* HfZr2Ti6CN2 (space group Cm): HSE06 hybrid DFT volume per atom 15 Å³ per atom
* TaNbWSi6 (space group P2): BEEF-vdW volume per atom 14 Å³ per atom
* NiFe2Re (space group P4/mmm), pressurized to 2.5 GPa: AM05 (remark: doubtful: it relaxed to a cell whose proportions differ from the given one's by over 8%) volume per atom 11 Å³ per atom
* PdYP (space group P63/mmc), (0001) plane strained biaxially by +3%: r²SCAN+rVV10 volume per atom 19 Å³ per atom
* ZrRuPdGa (space group I-4m2): PET-OMat-S (machine-learned potential) volume per atom 16 Å³ per atom
* In3AlNP2As (space group Pm): MACE-MPA-0 (machine-learned potential) volume per atom 22 Å³ per atom
* In3Nb (space group I4/mmm): PET-OMat-S (machine-learned potential) volume per atom 21 Å³ per atom
* RhIr3 (space group Cmmm): HSEsol+SOC volume per atom 14 Å³ per atom
* AlMgBa (space group I4/mmm), +2% uniaxial strain parallel to [110]: DFT (PBEsol) volume per atom 31 Å³ per atom
* TiN (space group P-6m2): OFR2 volume per atom 10 Å³ per atom; vs observed: TiN (Fm-3m): volume = 9.49 Å³/atom (diffraction)
* LiSrP (space group P4/nmm): HSE06 hybrid DFT volume per atom 22 Å³ per atom
* Sr2TiSnO6 (space group I4/m): DFT (PBEsol) volume per atom 13 Å³ per atom